zinc-blende gallium phosphide [No. 216], substitutional selenium on the phosphorus site, doped with 6.25% selenium
functional: PBE
calculated widest gap in the density of states around EF: 1.359 eV
calculated occupied-unoccupied gap: 0.000 eV
observed: undoped GaP (sphalerite, F-43m): band gap = 2.24 eV (298 K)

SnK5As3 [No. 14]
functional: HSE06
calculated widest gap in the density of states around EF: 1.259 eV
calculated occupied-unoccupied gap: 1.259 eV

ordered Ga0.5Al0.5Te, substitutional zinc on the gallium site in a sheet, biaxially strained in plane by -0.8%, doped at 1 in 9
functional: HSEsol
calculated widest gap in the density of states around EF: 1.605 eV
calculated occupied-unoccupied gap: 0.412 eV
largest local spin magnetic moment μ_spin: 0.106 μB

ordered Ca0.5Sr0.5F2 [No. 166], substitutional lutetium on the calcium site, 1 out of 4
functional: PW91
calculated widest gap in the density of states around EF: 6.571 eV
calculated occupied-unoccupied gap: 0.000 eV

ReSTe [No. 119]
functional: SCAN
calculated widest gap in the density of states around EF: 0.208 eV
calculated occupied-unoccupied gap: 0.208 eV

anti-CdCl2-type cesium oxide, +2% biaxial strain in the (0001) plane
functional: LDA
remark: doubtful: it relaxed to a cell whose proportions differ from the given one's by over 8%
calculated widest gap in the density of states around EF: 1.186 eV
calculated occupied-unoccupied gap: 1.186 eV
observed: unstrained Cs2O (R-3m): band gap = 2.0 eV (approximate)

ordered Ga0.375Al0.625Sb [No. 8], neutral aluminum antisite on the antimony site (site 6 of 6), simulation box of 32 atoms
functional: r²SCAN
remark: doubtful
calculated widest gap in the density of states around EF: 0.544 eV

Ge3Si7 [Imm2], As substituting for Ge (site 1 of 3), 6.67% As
functional: optB88-vdW
calculated widest gap in the density of states around EF: 0.633 eV
calculated occupied-unoccupied gap: 0.000 eV
observed: Si0.70Ge0.30 (alloy, amorphous): optical gap = 1.5 eV (film, hydrogenated amorphous alloy)

TiSi2C3 [No. 186], substitutional nitrogen on the carbon site (next to 1 Si and 3 Ti), doped with 16.7% nitrogen
functional: TPSS
remark: doubtful
calculated widest gap in the density of states around EF: 0.630 eV

Ge2Si [No. 119], substitutional antimony on the germanium site (next to 4 Si), doped with 12.5% antimony
functional: GFN1-xTB (tight binding)
calculated widest gap in the density of states around EF: 0.217 eV
calculated occupied-unoccupied gap: 0.000 eV

YSc4N5 [No. 12]
functional: r2SCAN+D3(BJ)-ATM
calculated widest gap in the density of states around EF: 0.381 eV
calculated occupied-unoccupied gap: 0.381 eV

wurtzite MgO [P63mc], In substituting for Mg, 1 in 18
functional: PBE
calculated widest gap in the density of states around EF: 2.537 eV
calculated occupied-unoccupied gap: 0.000 eV
observed: undoped MgO (Fm-3m): band gap = 7.8 eV

AlIn2As3 [No. 119]
functional: HSE06@PBE
calculated widest gap in the density of states around EF: 0.918 eV
calculated occupied-unoccupied gap: 0.918 eV

zinc-blende indium arsenide [No. 216]
functional: HSE03
calculated widest gap in the density of states around EF: 0.288 eV
calculated occupied-unoccupied gap: 0.288 eV
observed: band gap = 0.35 eV (298 K)

BiSb3Te6 [No. 1], neutral vacant tellurium site (site 4 of 6), simulation box of 30 atoms
functional: HSE06+D3(BJ)
calculated widest gap in the density of states around EF: 0.401 eV
calculated occupied-unoccupied gap: 0.401 eV
observed: undoped BiSb3Te6 (alloy, R-3m): band gap = 0.17 eV (FTIR absorption edge)

ordered Sc0.75Al0.25N [No. 12], neutral vacant scandium site (site 1 of 2), simulation box of 32 atoms
functional: PBEsol
calculated widest gap in the density of states around EF: 0.764 eV
calculated occupied-unoccupied gap: 0.000 eV